Ca₃LaNi₂ (space group C2/m) by r2SCAN+rVV10 → shear modulus 13.4 GPa, Young's modulus 34.7 GPa, Poisson ratio 0.29, density 3.65 g/cm³, hydrostatic bulk modulus 27.7 GPa, universal anisotropy index 0.84
BaLa8Co4 (space group I4/m) by r²SCAN → elastic constant (C16) 0.6 GPa
Y2NiGe (space group P21/m) by r²SCAN → interband ε2 (3 eV) 9.5, interband ε2 (5 eV) 9.1
KLiFeCl₅ (space group C2/c) by r2SCAN+U+rVV10 → energy of formation -1.6 eV/atom
YCu (space group Pm-3m) by r²SCAN → shear modulus 37.3 GPa, Young's modulus 96.0 GPa, Poisson ratio 0.29, density 6.10 g/cm³, hydrostatic bulk modulus 75.1 GPa, universal anisotropy index 0.01; vs experimental value: Poisson's ratio = 0.3 (from measured elastic constants), bulk modulus = 70.5 GPa (single crystal, from single-crystal elastic constants)
technetium dibromide (space group C2/m) by r2SCAN+rVV10 → bulk modulus 21 GPa
C₁₆H₁₈CuN₄O₁₂ (space group P1̄) by r2SCAN+rVV10 shifted to the HSE06 gap → refractive index at 589 nm (at 16° from b) 1.50, refractive index at 589 nm (at 50° from a) 1.79, refractive index at 589 nm (at 34° from c) 1.89
Ba₂CrSnO₆ (space group I4/mmm) by r2SCAN+U → volume 13 Å³/atom
TaRhAu (space group Imm2) by r²SCAN → colour CIELAB (L*) 77, colour CIELAB (a*) -4, colour CIELAB (b*) -4, colour CIELAB (C*) 6
CaAgSnTe3 (space group P21/m) by r2SCAN+rVV10 → mean Bader basin volume (Ag) 20.6 Å³, mean Bader basin volume (Ca) 15.2 Å³, mean Bader basin volume (Sn) 22.9 Å³, mean Bader basin volume (Te) 39.2 Å³
Pd₁₂Ga₃Al (space group P4/mmm) by r²SCAN → plasma frequency 4.59 eV, rms Fermi velocity 3.85 ×10⁵ m/s, resistivity times mean free path 10.4 ×10⁻¹⁶ Ω m², lowest plasma frequency 4.20 eV, highest plasma frequency 4.77 eV, resistivity times mean free path along best axis 9.83 ×10⁻¹⁶ Ω m²
HfTaW (space group Imma) by r²SCAN → plasma frequency 4.43 eV, rms Fermi velocity 3.44 ×10⁵ m/s, resistivity times mean free path 9.87 ×10⁻¹⁶ Ω m², lowest plasma frequency 4.05 eV, highest plasma frequency 4.91 eV, resistivity times mean free path along best axis 8.47 ×10⁻¹⁶ Ω m²